{"compound": "Zn3Hg2S4Se", "space_group": "R3m", "method": "PBEsol", "volume [Å^3/atom]": 22.2}
{"compound": "spinel Ga2CdO4", "space_group": "Fd-3m", "method": "GFN1-xTB (tight binding)", "volume [Å^3/atom]": 12.3}
{"compound": "RbKNiF6", "space_group": "F-43m", "method": "LDA", "volume [Å^3/atom]": 14.0}
{"compound": "Au2Cu", "space_group": "C2/c", "method": "PBEsol", "volume [Å^3/atom]": 15.5}
{"compound": "K2Ge2CS", "space_group": "P3m1", "method": "PBE", "volume [Å^3/atom]": 21.5}
{"compound": "Al2LuYO6", "space_group": "R32", "method": "PBE", "volume [Å^3/atom]": 10.3}
{"compound": "SnGeSi2O8", "space_group": "Pm", "method": "rigid-ion Morse (force field)", "volume [Å^3/atom]": 9.5}
{"compound": "β-PbO", "space_group": "Pbcm", "method": "MACE-MPA-0+D3(BJ) (machine-learned potential)", "volume [Å^3/atom]": 19.4, "expt.": "volume = 19.22 Å³/atom (diffraction)"}
{"compound": "PtIrSi2", "space_group": "Pmc21", "method": "PET-OMat-S (machine-learned potential)", "volume [Å^3/atom]": 14.9}
{"compound": "GePb3C3Sn", "space_group": "Pmm2", "method": "PBEsol", "volume [Å^3/atom]": 20.4}
{"compound": "Sn2ZnCdO6", "space_group": "R3", "method": "MACE-MPA-0 (machine-learned potential)", "volume [Å^3/atom]": 12.7}
{"compound": "MgGeO3", "space_group": "C2/m", "method": "PET-OMAD-S (machine-learned potential)", "volume [Å^3/atom]": 10.9, "expt.": "MgGeO3 (C2/c): volume = 10.88 Å³/atom (293 K, diffraction)"}